Calculated properties

At the DFT-PBEsol level, Co2Be2B [P-3m1] shows a shear modulus of 49 GPa and a Young's modulus of 135 GPa.
At the DFT-r2SCAN level, a BaRu2O6(11-22) slab [P-31m] shows a surface energy of 0.76 J/m2.
According to r2SCAN+rVV10, Cs4Te3S3 [P1] has a change of the mean refractive index with pressure of 126.38 10⁻³ per GPa, a largest stress-optic coefficient of 153.2 per TPa, a largest acousto-optic figure of merit for longitudinal sound of 1227.41 10⁻¹⁵ s³/kg and a largest Brillouin figure n⁷p²/ρv of 8498.5 10⁻⁹ m² s/kg.
According to strained cells' levels (r2SCAN, without spin-orbit coupling), Ba4Bi2O [I4mm] has an electrons' deformation potential of 2.7 eV.
At the DFT-HSE06 level, KSiAs [P63mc] shows a calculated least direct gap of 1.63 eV.
According to DFT-r2SCAN, the (110) surface of PtGe2 [Pnnm] has a work function of 4.44 eV.
According to DFT-r2SCAN, Pt6AsS11 [P2/m] has a Debye mean of the sound speeds of 1.92 km/s, a highest sound speed in any direction of 4.96 km/s, a lowest sound speed in any direction of 1.04 km/s, an acoustic impedance of a polycrystal of 25.3 MRayl and a least lattice thermal conductivity at 300 K by Cahill's model of 0.53 W/(m K).
According to strained cells' stresses (r2SCAN+rVV10), PdAsSe [Pbcn] (temperature: 600, bands: hse06, carriers: electrons, doping: 19) has a longitudinal modulus, as AMSET was given it of 96 GPa.
At the DFT-r2SCAN level, Hg3CdO4 [I-42m] shows a magnetic moment of 0.00 μB/atom.
According to DFT-r2SCAN, the (10-12) surface of CoNi2Be3 [P-3m1] (no spin) has a work function of 5.01 eV.
At the DFT-HSE06 level, SnGe7B24 [Cm] shows a magnetic moment of 0.00 μB/atom.
At the r2SCAN+rVV10 level, WAs2Te2 [P3m1] shows a shear modulus of 21 GPa and a Young's modulus of 53 GPa.
According to DFT-r2SCAN, a Sr3In4Ga2As6(110) slab [P2/m] has a surface energy of 0.59 J/m2.
At the DFT-r2SCAN level, a Ta6Zn7(11-26) slab [R-3m] shows a work function of 4.38 eV.
According to DFT-r2SCAN, PbGeTe2 [R3m] has a density of 7.10 g/cm³, an energy above competing phases of 53 meV/atom and a cohesive energy of 3.04 eV/atom.
At the DFT-r2SCAN level, InSbO4 (indium antimonate) [P21/c] shows a magnetic moment of 0.00 μB/atom.
According to DFT-r2SCAN, a Ta3O2(221) slab [P4/mmm] has a surface energy of 1.98 J/m2.
According to DFT-r2SCAN, clinopyroxene-type lithium metavanadate has a calculated least direct gap of 3.54 eV. Experiment gives LiVO3 (C2/c) a band gap of 3.1 eV (powder, 295 K, diffuse reflectance).
According to Boltzmann equation in r2SCAN+U, infinite-layer CaCuO2 (temperature: 300) (remark: without scattering by spins) has a mean lattice thermal conductivity in r2SCAN+U at 300 K of 10.0 W/(m K), a lattice thermal conductivity in its worst direction at 300 K by the Boltzmann equation in r2SCAN+U of 7.59 W/(m K) and a ratio of the best direction's lattice thermal conductivity to the worst's at 300 K by the Boltzmann equation in r2SCAN+U of 1.48.
At the DFT-r2SCAN level, BaZnOS (barium zinc oxysulfide) [P63mc] shows a shear modulus of 26 GPa and a Young's modulus of 69 GPa.
According to r2SCAN+rVV10, the (101) surface plane of hexachlorobenzene (C6Cl6) has a surface energy of 0.11 J/m2.
At the r2SCAN+U level, MoO3 (molybdic oxide) [P63/mcm] (nonmagnetic calculation) shows a volume of 15.2 Å³/atom. When MoO3 (Pnma) is measured, the volume is 12.69 Å³/atom (diffraction).
According to r2SCAN+rVV10, TiGeO4 [Cmmm] has a formation energy of -2.63 eV/atom.
At the DFT-HSE06 level, WO2 (tungsten dioxide) [I4/m] (nonmagnetic calculation) shows a calculated band gap of 1.45 eV.
At the DFT-r2SCAN level, Cu3S4 [Fd-3m] shows a bulk modulus of 100 GPa.
At the r2SCAN+rVV10 level, Lu3Cu3Sb4 [I-43d] shows a formation energy of -0.73 eV/atom.
According to DFT-r2SCAN, Mg3ZnO4 [Pm-3m] has a formation energy of -2.62 eV/atom.
At the r2SCAN+rVV10 level, SnF3 [P6/mmm] shows a density of 3.44 g/cm³, an energy above competing phases of 212 meV/atom, a cohesive energy of 3.96 eV/atom and a states at Fermi level of 0.24 per eV per atom.
At the the Bethe-Salpeter equation (on r2SCAN's bands) level, CdCN2 (cadmium cyanamide) [R-3m] shows a binding energy of the lowest singlet exciton by the Bethe-Salpeter equation of 0.366 eV, a separation of the lowest singlet from the first that isn't dark of 366 meV and a height of the lowest singlet exciton above the lowest triplet of 50.6 meV.
According to DFT-r2SCAN, a Be2Mn2Al3Rh5Se16(011) slab [P2/m] has a surface energy of 0.68 J/m2.
At the DFT-r2SCAN level, GaAl4 [R-3m] shows a root-mean-square Fermi velocity of 13.47 10⁵ m/s, a plasma frequency along a of 10.70 eV, a plasma frequency along b of 10.70 eV and a plasma frequency along c of 10.47 eV.
According to DFT-r2SCAN, CsLa2AgHgTe5 [P21/c] has a magnetic moment of 0.00 μB/atom.